CdInGaGeN₄ [Pc] | r2SCANh | calculated minimum direct energy gap 1.91 eV | calculated energy gap including spin-orbit interaction 1.91 eV | mass density 6.75 g/cm^3 | E_hull (compound itself excluded from the hull) 6 meV per atom
NaCoGe2O6 [Cm] | HSE | calculated minimum direct energy gap 5.04 eV
BaCoN [Pnma] | HSE | calculated minimum direct energy gap 0.90 eV
Lu3Ga2Al3O12 [Ia-3d] | HSE | calculated minimum direct energy gap 6.25 eV
RbBaYWO₆ [F4̄3m] | HSE | calculated minimum direct energy gap 3.97 eV
AgNiCoO₄ [P2/c] | HSE | calculated minimum direct energy gap 1.99 eV
indium(II) sulfide (InS) [Pbca] | HSE | calculated minimum direct energy gap 2.53 eV; vs experimental value: InS (orthorhombic, Pnnm): smallest direct gap = 2.58 eV (single crystal, 10 K, optical absorption)
Mg₁₁HgAs₈ [C2] | HSE | calculated minimum direct energy gap 1.66 eV
GdScWO₆ [Pna2₁] | HSE | calculated minimum direct energy gap 4.90 eV
ErSCl [Pmmn] | HSE (remark: 4f levels left out) | calculated minimum direct energy gap 3.86 eV
BaPbTi₂O₆ [I4mm] | r2SCANh | calculated minimum direct energy gap 3.40 eV | calculated energy gap including spin-orbit interaction 3.08 eV | mass density 6.87 g/cm^3 | E_hull (compound itself excluded from the hull) 5 meV per atom
Cu₄GeO₄ [P4₂/nmc] | r2SCAN+U | calculated minimum direct energy gap 1.26 eV